First-principles data

Q: What does GGA-PBEsol give for a neutral Ni monovacancy (VNi) (site 2 of 5) in Cu7Ni5 (space group Pmm2) (48-atom host supercell)?
A: The density of states within about 0.4 eV of the Fermi level is 0.990 states/eV per atom, the spin polarisation near the Fermi level is -21.18 %, the net spin moment of the cell is 4.394 μB and the largest spin moment on one atom is 0.392 μB.

Task: estimate the r²SCAN result for the (100) surface of MgNiSn2 (space group Cmmm) (4.6 Å film).
Answer: surface energy 0.85 J/m2

Q: What does HSE give for a Bi-on-W substitution (BiW) in Mo4WNb3 (space group P4/mmm) (site fraction 1/4)?
A: The density of states within about 0.4 eV of the Fermi level is 0.552 states/eV per atom.

Q: What does HSEsol give for MoWTa6 (space group I4/mmm)?
A: The density of states within about 0.4 eV of the Fermi level is 0.896 states/eV per atom.

Task: estimate the PBEsol+DMFT result for Al substituting for Ni in MgNiSi3 (space group C2/m) (1 in 10).
Answer: largest lasting moment of a d shell in the paramagnet 0.025 μB and largest instantaneous moment of a d shell 0.928 μB

Task: estimate the r²SCAN result for an Al-on-Ga substitution (AlGa) in GaNbTiC (space group P63mc) (25% Al doping).
Answer: lattice constant a 3.080 Å, lattice constant c 13.64 Å, mean distance from the doped site to its 12 nearest neighbours 2.977 Å and change in volume per atom 0.377 %

Q: What does r²SCAN give for a Li-on-Zr substitution (LiZr) in zirconium monosulfide (ZrS) (space group P4/nmm) (25% Li doping)?
A: The lattice constant a is 3.643 Å, the lattice constant c is 5.346 Å, the mean distance from the doped site to its 6 nearest neighbours is 2.591 Å and the change in volume per atom is -1.442 %.

Q: What does r²SCAN+D3(BJ) give for a Mg-on-In substitution (MgIn) in Bi2Te3-type indium(III) telluride (site fraction 1/14)?
A: The density of states within about 0.4 eV of the Fermi level is 0.320 states/eV per atom.

Task: estimate the HISS result for a Cl-on-O substitution (ClO) (3-fold site) in strontium pyrotantalate (Sr2Ta2O7) (space group C2/m) (site fraction 1/21) (remark: doubtful: differences from other cells or methods may come from unequal k-meshes, smearings or other settings).
Answer: largest spin moment on one atom 0.264 μB

Task: estimate the r²SCAN result for a neutral Al-on-In antisite (AlIn) (site 1 of 2) in Al2GaIn2As5 (space group Imm2) (30-atom supercell, elemental reference states).
Answer: defect formation energy -0.51 eV

Task: estimate the GGA-PBEsol result for a neutral Fe monovacancy (VFe) (site 1 of 3) in Fe7Hf2 (space group C2/m) (supercell of 36 atoms, under hafnium-rich conditions).
Answer: defect formation energy 2.19 eV

Task: estimate the HSE result for the (10-10) surface of Ta2Fe3Co (space group P63/mmc) (8.1 Å film) (remark: doubtful: it includes the strain energy of another functional's geometry).
Answer: surface energy 2.53 J/m2

Task: estimate the HSE result for a neutral Cu monovacancy (VCu) (site 1 of 2) in SnCu3 (space group I4/mmm) (32-atom host supercell).
Answer: density of states within about 0.4 eV of the Fermi level 0.198 states/eV per atom

Task: estimate the r²SCAN+SOC result for Cu2LaSrSb2(11-20) surface (space group P-3m1) (thickness t = 6.6 Å).
Answer: computed band gap 0.00 eV

Task: estimate the r²SCAN result for Ti substituting for Zr (site 2 of 2) in Zr3V2C5 (space group R-3m) (1 in 12).
Answer: mean distance from the doped site to its 6 nearest neighbours 2.243 Å

Task: estimate the PET-OMAD-S (machine-learned potential) result for Ga5AlAgSr (space group P4mm).
Answer: volume 20.1 Å³/atom

Q: What does HSE give for a Hf-on-Ta substitution (HfTa) (3-fold site) in InTa3B2 (space group P63/mmc) (site fraction 1/18)?
A: The density of states within about 0.4 eV of the Fermi level is 0.221 states/eV per atom.

Task: estimate the PET-OMat-S (machine-learned potential) result for a Rh-on-Ni substitution (RhNi) in dinickel boride (Ni2B) (space group I4/mcm) (site fraction 1/16).
Answer: substitution energy 0.29 eV

Q: What does HSE give for Ba2CN2Br2 (space group C2/m)?
A: The computed smallest direct gap is 5.160 eV.

Task: estimate the r²SCAN+D3(BJ)-ATM+SOC result for Zr2N2O(101) surface (space group I4/mmm) (thickness t = 7.5 Å).
Answer: ionization energy 5.09 eV

Task: estimate the HSE12 result for aluminum sulfide (Al2S3) (space group C2/m).
Answer: computed smallest direct gap 3.059 eV
Measurements on Al2S3 (α, P61) find a band gap of 4.1 eV (300 K).

Task: estimate the WC result for a Si-on-C substitution (SiC) in KC (space group I41/acd) (site fraction 1/16) (remark: doubtful: it includes the strain energy of another functional's geometry).
Answer: substitution energy 1.18 eV

Q: What does HSE give for a neutral Ag vacancy in KAgO2 (space group Pmmm) (32-atom cell)?
A: The computed gap between filled and empty levels is 0.680 eV, the net spin moment of the cell is 3 μB and the largest spin moment on one atom is 0.708 μB.

Task: estimate the r²SCAN result for H substituting for N in Hf2ZrCN2 (space group C2/m) (1 in 10).
Answer: substitution energy 3.40 eV

Q: What does MACE-MPA-0 (machine-learned potential) give for W3Ta4Ti4(100) surface (space group C2/m) (thickness t = 14.4 Å)?
A: The surface energy is 1.97 J/m2.

Task: estimate the BLYP result for Bi4Ag3YBa2 (space group P-4m2).
Answer: density of states within about 0.4 eV of the Fermi level 0.408 states/eV per atom

Q: What does r²SCAN+SOC give for the (110) face of platinum (Pt) (space group I4/mmm) (thickness t = 16.6 Å)?
A: The work function is 5.62 eV.
As measured, Pt (Fm-3m) has a work function of 5.4 eV ((110) face).

Q: What does GGA-PBEsol give for the (110) surface of ZrSnTe4 (space group Imma) (11.2 Å film)?
A: The ionization energy is 5.19 eV.

Q: What does HSE give for Ni4Sr2GeSi(10-10) surface (space group P-3m1) (thickness t = 10.5 Å) (remark: doubtful: it includes the strain energy of another functional's geometry)?
A: The surface energy is 1.39 J/m2.

Q: What does GGA-PBEsol give for a neutral Ta vacancy (site 3 of 3) in Ta3TiC3Si (space group Cm) (24-atom cell)?
A: The density of states within about 0.4 eV of the Fermi level is 0.321 states/eV per atom.

Task: estimate the r²SCAN result for Ga2ZnAgSc4 (space group R-3m).
Answer: lattice constant a 4.750 Å and lattice constant c 23.27 Å

Task: estimate the LDA result for a neutral Al-on-Sb antisite (AlSb) in AlInAsSb (space group P3m1) (36-atom host supercell).
Answer: computed gap between filled and empty levels 0.000 eV